First-principles data

chalcopyrite AgGaS2 in I-42d
functional: GW (G₀W₀@HSE06)
computed E_g: 2.57 eV
observed: band gap = 2.73 eV (direct)

rhombohedral tin diselenide (SnSe2) in R-3m
functional: HSE06
computed E_g: 1.04 eV
observed: SnSe2 (P-3m1): band gap = 1.2 eV (300 K, optical absorption)

monoclinic PtNiGe2 in Pm, -2.4% (100) biaxial strain
functional: r2SCAN
computed E_g: 0.00 eV

Pd3Nb2S8 in P-3m1
functional: HSE06+D3(BJ)
computed E_g: 1.92 eV

CaPdAgSn2 in I-4m2
functional: HSE06
computed E_g: 0.00 eV

trigonal PtSSe in P3m1, under an applied pressure of 3 GPa
functional: rev-vdW-DF2
computed E_g: 0.00 eV

orthorhombic Ga7N3As3Sb in Imm2
functional: HSE06
computed E_g: 0.00 eV

rhombohedral SrY4Se5 in R-3m, strained +0.75% in shear between [0001] and [1-100]
functional: PBEsol
computed E_g: 0.00 eV

C28H16S2 in P21/c, at 3 GPa
functional: optB88-vdW
computed E_g: 1.51 eV

rhombohedral SrPdSb2O6 in R3
functional: HSE06
computed E_g: 1.66 eV

monoclinic AlVNb2O8 in Cm, ferromagnetic
functional: HSEsol
computed E_g: 2.49 eV

monoclinic C8H6O2 in P21/c
functional: r2SCAN+D3(BJ)
computed E_g: 2.94 eV